Calculated properties

In4CdP4S (R3m, #160), point defect Ge_In (site 4 of 4), 1 in every 16 substituted
functional: r²SCAN+D3(BJ)-ATM
remark: doubtful: the moment doesn't fit the electron count, so bands are partly filled on this k-mesh
calculated width of the largest electronic gap close to E_F: 0.549 eV
calculated occupied-unoccupied gap: 0.000 eV

RbK2LaBr6 (R3), neutral La vacancy, 40-atom cell
functional: AM05
calculated width of the largest electronic gap close to E_F: 2.721 eV
calculated occupied-unoccupied gap: 0.626 eV

Cu4P3Se4 (P-1, #2)
functional: TASK
calculated width of the largest electronic gap close to E_F: 1.388 eV
calculated occupied-unoccupied gap: 1.388 eV

InCuGeO4 (Cc, #9), point defect Cr_Ge, 1 in every 4 substituted
functional: B3LYP
calculated width of the largest electronic gap close to E_F: 1.725 eV
calculated occupied-unoccupied gap: 1.725 eV
total magnetization of the cell: 2 μ_B

Ga3Al5As4Sb4 (R3m), Si substituting for Sb (site 4 of 4), 1 in 12
functional: HSE06
calculated width of the largest electronic gap close to E_F: 0.485 eV
calculated occupied-unoccupied gap: 0.000 eV

KH (Fm-3m), neutral H interstitial, 32-atom cell
functional: HSE06@PBE
calculated width of the largest electronic gap close to E_F: 2.947 eV
calculated occupied-unoccupied gap: 1.174 eV
total magnetization of the cell: 1 μ_B
largest local spin magnetic moment μ_spin: 0.031 μ_B

Ag3AsO4 (R3c), Na substituting for Ag, 1 in 12
functional: HSE06
calculated width of the largest electronic gap close to E_F: 1.592 eV
calculated occupied-unoccupied gap: 1.592 eV
lab value: undoped Ag3AsO4 (P-43n): band gap 1.6 eV (powder)

NaCuMnSe2 (Cm)
functional: PBEsol
calculated width of the largest electronic gap close to E_F: 0.657 eV
calculated occupied-unoccupied gap: 0.657 eV

OsCoF6 (R-3, #148), point defect Cr_Co, 1 in every 4 substituted
functional: r²SCAN+rVV10
remark: doubtful: the run may have ended in a false, metastable or unconverged electronic or spin state
calculated width of the largest electronic gap close to E_F: 0.359 eV
calculated occupied-unoccupied gap: 0.000 eV

InAsS3, point defect Va_S× (next to 1 As and 2 In) in a sheet, supercell of 20 atoms
functional: GW (G₀W₀@PBEsol)
calculated width of the largest electronic gap close to E_F: 1.709 eV
calculated occupied-unoccupied gap: 1.709 eV

Ag2AsOF5 (Imm2, #44), point defect S_O, 1 in every 4 substituted
functional: HSE06
calculated width of the largest electronic gap close to E_F: 2.778 eV
calculated occupied-unoccupied gap: 2.778 eV

Mg2TeO5 (C2/c, #15)
functional: SCAN
calculated width of the largest electronic gap close to E_F: 3.226 eV
calculated occupied-unoccupied gap: 3.226 eV

2H-CuAlO2 (P63/mmc)
functional: HSE12
calculated width of the largest electronic gap close to E_F: 4.041 eV
calculated occupied-unoccupied gap: 4.041 eV

Sr3Sc2Cu2O5Se2 (I4/mmm)
functional: B3PW91
calculated width of the largest electronic gap close to E_F: 3.093 eV
calculated occupied-unoccupied gap: 3.093 eV
lab value: band gap 2.9 eV

CoAgCl3, two-dimensional structure
functional: HSE06
calculated width of the largest electronic gap close to E_F: 2.974 eV
calculated occupied-unoccupied gap: 2.974 eV
largest local spin magnetic moment μ_spin: 2.549 μ_B

Na2MnSnBr6 (R3)
functional: HISS
calculated width of the largest electronic gap close to E_F: 3.857 eV
calculated occupied-unoccupied gap: 3.857 eV
largest local spin magnetic moment μ_spin: 4.680 μ_B

strontium orthostannate (P4_2/ncm, #138), point defect Bi_Sn, 1 in every 4 substituted
functional: HISS
calculated width of the largest electronic gap close to E_F: 2.389 eV
calculated occupied-unoccupied gap: 0.000 eV
lab value: undoped Sr2SnO4 (Cmce): optical gap 4.6 eV (roughly, at an unstated temperature, by optical absorption)

tin disulfide (Fd-3m, #227)
functional: HSE06
calculated width of the largest electronic gap close to E_F: 2.147 eV
calculated occupied-unoccupied gap: 2.147 eV
lab value: SnS2 (2H polytype, hexagonal layered, P-3m1): band gap 2.25 eV (single crystal, 300 K, FTIR optical absorption)

Ga5AlAs5Sb (Cm), Bi substituting for Sb, 1 in 4
functional: LDA
calculated width of the largest electronic gap close to E_F: 0.284 eV
calculated occupied-unoccupied gap: 0.284 eV

Zn7CdS7Se (Pm, #6)
functional: HSE06
calculated width of the largest electronic gap close to E_F: 2.415 eV
calculated occupied-unoccupied gap: 2.415 eV

SnTiHfS6 (R3, #146)
functional: r²SCAN+rVV10
calculated width of the largest electronic gap close to E_F: 0.602 eV
calculated occupied-unoccupied gap: 0.602 eV

Cd2SSe (R3m, #160), point defect Va_Cd× (site 2 of 8), supercell of 48 atoms
functional: HSE06
remark: doubtful
calculated width of the largest electronic gap close to E_F: 1.297 eV
total magnetization of the cell: 0.000 μ_B

GaAl5PAs5 (Pmm2), neutral Al-on-As antisite (site 2 of 5), 24-atom cell
functional: HSE06
calculated width of the largest electronic gap close to E_F: 0.401 eV
calculated occupied-unoccupied gap: 0.000 eV

silver metaborate (C2/m, #12)
functional: EV93
calculated width of the largest electronic gap close to E_F: 2.043 eV
calculated occupied-unoccupied gap: 2.043 eV